TiPt7 in I4/mmm
functional: r2SCAN
formation energy: -0.51 eV/atom

RbCuZrTe3 in Cmcm, no. 63
functional: r2SCAN+rVV10
formation energy: -0.95 eV/atom

Ge2Te3 in P1
functional: r2SCAN
formation energy: -0.07 eV/atom

SrCa5O6 in C2/m, no. 12
functional: HSE06
formation energy: -2.94 eV/atom

Ti9C2N4 in P-3c1
functional: r2SCAN
formation energy: -1.34 eV/atom

SbAsSe3 in P21/c
functional: r2SCAN+rVV10
formation energy: -0.20 eV/atom

ZrCu in Cm, no. 8
functional: r2SCAN
formation energy: -0.14 eV/atom

K2SnTe3 in P-1
functional: HSE06
formation energy: -0.78 eV/atom

ZrTiNbN4 in Amm2, no. 38
functional: r2SCAN
formation energy: -1.60 eV/atom

Sr4CaMg4Co3(PO4)8 in P1, no. 1
functional: r2SCAN+U
formation energy: -2.83 eV/atom

Sc3MgO in Pm-3m, no. 221
functional: r2SCAN
formation energy: -1.32 eV/atom

BaAg4Ga2 in Cmmm, no. 65
functional: r2SCAN
formation energy: -0.23 eV/atom

CaZrN2 in I41/amd
functional: r2SCAN
formation energy: -1.68 eV/atom

CuNiS2 in Cmc21, no. 36
functional: r2SCAN+rVV10
formation energy: -0.37 eV/atom

BaZn(CO3)F2 in P63/m
functional: HSE06
formation energy: -2.47 eV/atom

wolframite NiWO4
functional: r2SCAN
formation energy: -1.99 eV/atom
lab value: formation enthalpy -1127 kJ/mol, or -1.947 eV/atom